Calculated properties

Task: estimate the HSE06@PBE result for MoLiCs2F6 (space group Fm-3m, no. 225).
Answer: computed band gap 4.25 eV

Q: What does PBE give for NbLaPb2O6 (space group C2/m, no. 12) (-0.5% isotropic strain within the (010) plane)?
A: The energy relative to the unstrained cell is 0.513 meV/atom and the mean in-plane stress, positive in tension is -0.819 GPa.

Q: What does LDA give for PdNi3Si4 (space group Pm)?
A: The formation energy is -0.59 eV/atom.

Q: What does HSE06 give for an ultrathin sheet of molybdenum disulphide?
A: The electron affinity is 4.11 eV.

Task: estimate the PBEsol result for GaAlRu4O8 (space group F-43m, no. 216).
Answer: volume 10.6 Å³/atom

Task: estimate the GFN1-xTB (tight binding) result for face-centered cubic ruthenium metal.
Answer: volume 14.1 Å³/atom
Experiment gives Ru (P63/mmc) a volume of 13.57 Å³/atom (diffraction).

Q: What does r²SCAN+rVV10 give for a sheet of LaOBiS2 (+3% biaxial strain in its plane)?
A: The ionization energy is 5.64 eV.

Q: What does SevenNet-l3i5 (machine-learned potential) give for tungsten triselenide (space group P6/mmm, no. 191)?
A: The formation energy is 0.24 eV/atom.